Calculated properties

r²SCAN+D3(BJ) gives trigonal TaSn3S2Se6 (space group P3m1, no. 156) (at 1.5 GPa) an average volume per atom of 23.4 Å^3/atom.
AM05 predicts that monoclinic Au6Si2O7 (space group P2/c, no. 13) has a density of states within about 0.4 eV of the Fermi energy of 0.224 states/eV per atom.
HSE06 gives orthorhombic CuHg2AlTe4 (space group Pmn21, no. 31) a theoretical E_gap of 0.97 eV.
HSE06 gives tetragonal HfTiAg (space group P4/mmm, no. 123) a theoretical E_gap of 0.00 eV.
r2SCAN predicts that orthorhombic MgB4 (space group Pnma, no. 62) (-1.2% biaxial strain in the (100) plane) has an electron effective mass of 0.44 mₑ.
MACE-MPA-0 (machine-learned potential) gives hexagonal VCrPt6 (space group P-6m2, no. 187) a B0 of 233 GPa.
PET-MAD-S 1.6+D3(BJ) (machine-learned potential) predicts that rhombohedral KNaLiAg3P2 (space group R3m, no. 160) has an average volume per atom of 21.6 Å^3/atom.
PBEsol predicts that Heusler TiCo2Sn (space group Fm-3m) (+3% biaxial strain in the (110) plane) has an average volume per atom of 14.0 Å^3/atom. As measured, unstrained TiCo2Sn (Fm-3m) has a volume of 14.02 Å³/atom (diffraction).
r2SCAN gives tetragonal In2AlSe4 (space group P-42c, no. 112) an average volume per atom of 29.1 Å^3/atom.
r2SCAN gives TiTcPdAl (space group F-43m) a density ρ of 8.033 g/cm^3, a mean NN distance of 2.656 angstrom, a cell parameter a of 6.134 angstrom and an average nearest-neighbor distance at the 8-coordinate Pd site of 2.656 angstrom.
rVV10 predicts that Ba2N (space group R-3m) has a ΔEf of -0.55 eV per atom.
HSE06 gives tetragonal ordered SrYO2I0.5Br0.5 (space group P4mm, no. 99) an average volume per atom of 22.2 Å^3/atom.